DFT results

DFT-PBE predicts that Sr2HfPbO6 [C2/m] (remark: doubtful: it includes the strain energy of another functional's geometry) has a formation energy per atom of -2.50 eV/atom.
LAK predicts that La3AlO6 [Pm] (remark: doubtful: it includes the strain energy of another functional's geometry) has a formation energy per atom of -3.59 eV/atom.
DFT-PBE gives Co4YLaP4 [No. 12] a formation energy per atom of -1.00 eV/atom.
DFT (LDA) gives CdZn3Te4 [No. 186] (remark: doubtful: it includes the strain energy of another functional's geometry) a formation energy per atom of -0.23 eV/atom.
DFT-PBEsol predicts that BaAl2PbO6 [P4/mmm] has a formation energy per atom of -2.27 eV/atom.
DFT (LDA) gives FeC2N2S2 [No. 12] (remark: doubtful) a formation energy per atom of -0.02 eV/atom.
DFT (r2SCAN) gives Mg17La2 [No. 166] a formation energy per atom of -0.09 eV/atom.
MACE-MPA-0 (machine-learned potential) gives HgCd3Se2Te2 [No. 25] a formation energy per atom of -0.46 eV/atom.
BLYP predicts that InAgOS [No. 160] has a formation energy per atom of -0.58 eV/atom.
LAK gives NbTiO4 [No. 65] (remark: doubtful: it includes the strain energy of another functional's geometry) a formation energy per atom of -3.05 eV/atom.
As measured, ZnSO4 (Pnma) has a formation enthalpy of -983 kJ/mol, or -1.698 eV/atom (powder, standard thermochemical table). DFT (r2SCAN) predicts that zinc sulfate [No. 216] (remark: doubtful: it includes the strain energy of another functional's geometry) has a formation energy per atom of -1.52 eV/atom.
DFT-PBE gives In2BeP2S [No. 187] a formation energy per atom of -0.02 eV/atom.
DFT-PBE gives Mn4Tm3Ge4 [No. 71] a formation energy per atom of -0.46 eV/atom.
PBE+D3(BJ) gives Sn4HfS8Se2 [No. 156] a formation energy per atom of -0.72 eV/atom.
DFT-PBEsol gives hafnium germanate [No. 115] a formation energy per atom of -2.48 eV/atom.
PET-MAD-S 1.6 (machine-learned potential) gives HfSiC2 [No. 156] a formation energy per atom of -0.22 eV/atom.